Calculated properties

ordered Mg0.5Zn0.5S [Pna2_1] was studied in HSE06, where its computed least direct gap equals 4.03 eV. Ac4AsBrO8Si2 [P2_1/m] was studied in r2SCAN+rVV10, where its density equals 7.41 g/cm³ and its cohesive energy equals 6.56 eV/atom. Within r2SCAN+rVV10, BaNa2O6S [Cmc2_1] is found to have a net moment of 0.0 μB/atom. A (0001)-oriented surface of AsHf6Sc3Te23Ti3 [P31m] was studied in r2SCAN, where its surface energy equals 0.1 J/m2. The (001) surface of BaCaSc2O5 [P4/mmm] was studied in r2SCAN, where its ionization energy equals 2.4 eV. Within r2SCAN, the (110) surface of MgTaOsIr [F-43m] is found to have a surface energy of 2.8 J/m2. Within r2SCAN, InSiAsO6 [P-31c] is found to have an energy of formation of -2.1 eV/atom. A H_i center in zircon-type BO4Ta was studied in r2SCAN, where its volume that one added H atom takes up equals 4.9 Å³. pyrochlore Bi2O7Sr2 was studied in BEEF-vdW (remark: the magnetic order is undecided), where its net moment equals 0.0 μB/atom. Within r2SCAN+rVV10, AlBi4CsSn4Ti15 [P-6m2] is found to have a mean surface energy of the equilibrium shape of 0.58 J/m², a share of the equilibrium shape on its main form of face of 71 %, a flatness of the equilibrium shape of 4.42 and an elongation of the equilibrium shape of 1. intermetallic LiBaCu [P4/nmm] was studied in r2SCAN, where its density equals 4.10 g/cm³, its energy above competing phases equals 90 meV/atom, its cohesive energy equals 2.44 eV/atom and its states at Fermi level equals 0.53 per eV per atom. A (201)-oriented surface of silver mercury vanadium oxide (AgHgVO4) [Pnma] was studied in r2SCAN, where its surface energy equals 0.4 J/m2. Au3Ti6N4 [P3m1] was studied in r2SCAN, where its bulk modulus equals 198 GPa. CsScSeTe [C2/c] was studied in HSE06, where its computed least direct gap equals 2.76 eV and its computed band gap with spin-orbit coupling equals 2.68 eV. VF5 [R3c] was studied in r2SCAN+rVV10, where its energy of formation equals -2.9 eV/atom. Experimentally, VF5 (orthorhombic, Pnma) has a formation enthalpy of -1481 kJ/mol. Within r2SCAN, La2OTe2 [Pnma] is found to have an energy of formation of -2.5 eV/atom. Within r2SCAN, KAlW2O8 [P-3m1] is found to have a volume of 16 Å³/atom. Within PBEsol, rubidium copper telluride (RbCuTe) [P2_13] is found to have a volume of 30 Å³/atom. GaITe [Pnma] was studied in r2SCAN+D4, where its barrier to sliding equals 2.78 meV/Å². Within r2SCAN, Mg7O40RhSn15Tl [Pm] is found to have an energy of formation of -2.0 eV/atom. Within r2SCAN, strontium lead copper sulfide (Sr4Pb3Cu2S8) [C2/m] is found to have a net moment of 0.0 μB/atom. Within r2SCAN, against HSE06's band edges, a Ni_Cu center in Be5Cu4Li5NaS20SiSn4 [I-4] is found to have a defect's donor level, below the conduction-band bottom of 1.82 eV, a defect's acceptor level, above the valence-band top of 2.43 eV, a defect's deepest level, from the nearer band edge of 0.98 eV, a peak of the defect's emission of 1.55 eV and a defect's classical barrier to capture of 2.21 eV. Within r2SCAN, CaGaAlSiN4 [P31] is found to have a shear modulus of 121 GPa and a Young's modulus of 297 GPa. BaB2O4 [I422] was studied in r2SCAN, where its volume equals 16 Å³/atom. In experiments on BaB2O4 (R3c), the volume is 13.84 Å³/atom (123 K, diffraction). Within vdW-DF3-opt2, Ga2S3 [P321] is found to have a volume of 21 Å³/atom. When Ga2S3 (Cc) is measured, the volume is 21.34 Å³/atom (294 K, diffraction). beryllium gallium aluminum oxide (BeGaAlO4) [Imma] was studied in r2SCAN, where its shear modulus equals 144 GPa and its Young's modulus equals 355 GPa. Within HSE06+D3, As4C12F31IN12 [P1] is found to have a volume of 14 Å³/atom. intermetallic Ti2V5W5Cd6 [P4mm] was studied in r2SCAN, where its mean surface energy of the equilibrium shape equals 1.21 J/m², its share of the equilibrium shape on its main form of face equals 59 %, its flatness of the equilibrium shape equals 2.86, its elongation of the equilibrium shape equals 1, its sphericity of the equilibrium shape equals 0.76 and its formation energy of a 5 nm particle equals 0.168 eV per atom. An Ag_i center in magnesium cadmium tin telluride (Mg10Cd4SnTe16) [Pma2] was studied in r2SCAN+rVV10, where its volume that one added Ag atom takes up equals 25.5 Å³ and its change of the cell's net moment with one Ag atom added equals 0.00 μB. Within r2SCAN, LaYZr2S6 [P21/m] is found to have an energy of formation of -2.1 eV/atom. Within r2SCAN, a (010)-oriented surface of wolframite-type GaO4Ta [P2/c] is found to have an ionization energy of 7.7 eV. thallium magnesium niobium oxide (Tl3Mg2Nb3O14) [R-3m] was studied in r2SCAN, where its net moment equals 0.0 μB/atom.